DFT results

Crystal & Symmetry & System & Theory & Remark & Result & experimental value \\
\hline
Ca8BiSbTe4Br2 & C222 & - & DFT-HSE06 & - & volume 32.2 Å³/atom & - \\
Ga & #166 & - & r²SCAN+SOC & doubtful & mean Fermi velocity 13.52 10⁵ m/s & - \\
MoTi$_3$C$_3$N & #160 & -2.25% (10$\bar{1}$0) biaxial strain & DFT-r2SCAN & - & density of states within about 0.2 eV of the Fermi level 0.352 states/eV per atom; mean in-plane stress, positive in tension -15.47 GPa & - \\
Ga$_2$Ir$_2$Mg & #127 & external pressure of 3 GPa & DFT-r2SCAN & - & lattice constant a 7.193 Å; lattice constant c 2.869 Å; density 12.27 g/cm³; mean distance to the nearest neighbour 2.569 Å; shortest distance from Mg to its first shell of neighbours 2.800 Å; longest distance from Mg to its first shell of neighbours 3.052 Å & - \\
RhBiTe & P213 & at 3 GPa & HSEsol & - & computed band gap 0.39 eV & - \\
Sn$_3$Au$_8$ & #12 & - & DFT-HSE06 & - & computed band gap 0.00 eV & - \\
La$_2$SrS$_2$F$_4$ & #139 & - & PBEsol+D3 & - & formation energy -3.62 eV/atom & - \\
Pb3CdSnTe5 & R3m & R3m order with 21% unlike pairs & DFT-r2SCAN & - & formation energy -0.44 eV/atom & - \\
CaVB3O7 & Cmme & - & DFT-r2SCAN & - & net magnetic moment 0.00 μB/atom & - \\
AuSr$_2$AsO$_6$ & #12 & - & DFT-PBEsol & - & computed band gap 1.67 eV & - \\
InHgAs & #12 & uniaxial [001] strain of -1.2% & MACE-MPA-0 (machine-learned potential) & doubtful & energy relative to the unstrained cell 0.275 meV/atom; uniaxial stress, positive in tension -0.282 GPa & - \\
Rb2CoF4 & I4/mmm & spins alternating (101) planes & DFT-r2SCAN & doubtful: it includes the strain energy of another functional's geometry & energy relative to the ferromagnetic start -369.3 meV per Co atom & - \\
Ga$_4$BPAs$_4$ & #44 & - & PET-MAD-S 1.6 (machine-learned potential) & - & shear modulus (Hill average) 53.51 GPa; Young's modulus (Hill average) 130.1 GPa; Poisson's ratio (Hill average) 0.215; Vickers hardness (empirical estimate) 8.080 GPa; longitudinal speed of sound in a polycrystal 5.382 km/s; transverse speed of sound in a polycrystal 3.241 km/s & - \\
HgCu$_2$SiTe$_4$ & #31 & - & DFT (LDA) & doubtful: it includes the strain energy of another functional's geometry & formation energy -0.07 eV/atom & - \\
InGdCl$_6$ & #15 & - & HSE06+D3(BJ) & - & net magnetic moment 0.88 μB/atom & - \\
Tl$_2$SrSe$_2$O$_8$ & #166 & - & DFT-HSE06 & - & lattice constant a 5.830 Å; lattice constant c 22.70 Å; density 5.832 g/cm³; mean distance to the nearest neighbour 1.865 Å & - \\
Al$_4$AgNi & #156 & - & DFT-r2SCAN & - & density 5.122 g/cm³; mean distance to the nearest neighbour 2.625 Å; lattice constant a 2.835 Å; lattice constant c 12.78 Å; mean distance from the Ag site to its 12 nearest neighbours 2.826 Å & - \\
hexagonal NiS & - & -2.25% (0001) biaxial strain & PET-OMAD-S (machine-learned potential) & - & volume 12.5 Å³/atom & unstrained NiS (P63/mmc): volume 13.60 Å³/atom (diffraction) \\
Sn$_2$GeSi & #160 & - & DFT-r2SCAN & - & volume 28.1 Å³/atom & - \\
In$_3$CuPt$_2$La$_3$ & #189 & +4.5% [0001]/[1$\bar{1}$00] shear strain & SevenNet-l3i5 (machine-learned potential) & - & energy relative to the unstrained cell 3.448 meV/atom; shear stress 1.024 GPa & - \\
Al$_3$Pd$_2$Y & #191 & - & DFT-HSE06 & - & formation energy -1.00 eV/atom & - \\
TiMg$_8$Si$_3$O$_{16}$ & #6 & - & mTASK & doubtful & mean electron effective mass 8.16 m_e & - \\
Ni$_2$FeTe$_4$ & #12 & +1% (100) biaxial strain & PET-OMat-S (machine-learned potential) & - & energy relative to the unstrained cell 1.700 meV/atom; mean in-plane stress, positive in tension 1.292 GPa & - \\
CrAgRb$_2$I$_6$ & #164 & - & DFT-r2SCAN & - & formation energy -1.13 eV/atom & - \\
Nb$_5$Te$_2$ & #139 & +1% (001) biaxial strain & r²SCAN+D3(BJ) & - & volume 21.1 Å³/atom & - \\
Pb$_2$HgCa$_4$ & #166 & - & DFT-PBEsol & - & lowest optical phonon at the zone centre (negative if imaginary) 42.77 cm⁻¹ & - \\
BiBa$_2$Sb$_3$S$_8$ & #8 & - & rev-vdW-DF2 & - & formation energy -0.93 eV/atom & - \\
Bi$_4$Mg$_4$CaBa & #67 & - & DFT-HSE06 & - & computed band gap 0.45 eV & - \\
WLaO$_4$ & #15 & +2% (010) biaxial strain & rMS-RPBEl & - & density of states within about 0.4 eV of the Fermi level 0.467 states/eV per atom & - \\
C$_3$H$_5$N$_3$O$_8$ & #36 & - & r²SCAN+rVV10 & doubtful & mean electron effective mass 6.50 m_e & - \\
VAlNa$_2$O$_4$ & #10 & - & DFT-r2SCAN & not the ground state & mean distance from the V site to its 6 nearest neighbours 2.029 Å & - \\
GaAu$_2$CoSc$_4$ & #166 & - & AM05 & - & density of states within about 0.2 eV of the Fermi level 0.696 states/eV per atom & - \\